Computed values

[PET-OMat-S (machine-learned potential)] ordered InP₀.₅As₀.₅ (space group R3m), neutral As-on-In antisite defect (next to 4 As), 32-atom supercell, elemental reference states: defect formation energy = 1.3 eV
[r²SCAN] MgAg2 (space group Immm), (001) surface, 8.8 Å film: WF = 4.1 eV
[r²SCAN] RbCOF₃ (space group P2₁/c), Rb-site K, 1/8 substitution: lattice constant a = 5.689 Å, cell parameter along the b axis = 7.304 Å, unit cell dimension c = 8.812 Å, average distance from the dopant site to its 15 nearest neighbors = 3.113 Å, change in cell volume per atom = -1.431 %
[MS2] GaS (space group R3m), two-dimensional (2D) nanosheet, 4-layer-thick film: ionization potential = 5.9 eV; vs observed: GaS (P63/mmc): ionisation energy = 6.5 eV (ultraviolet photoemission in ultrahigh vacuum)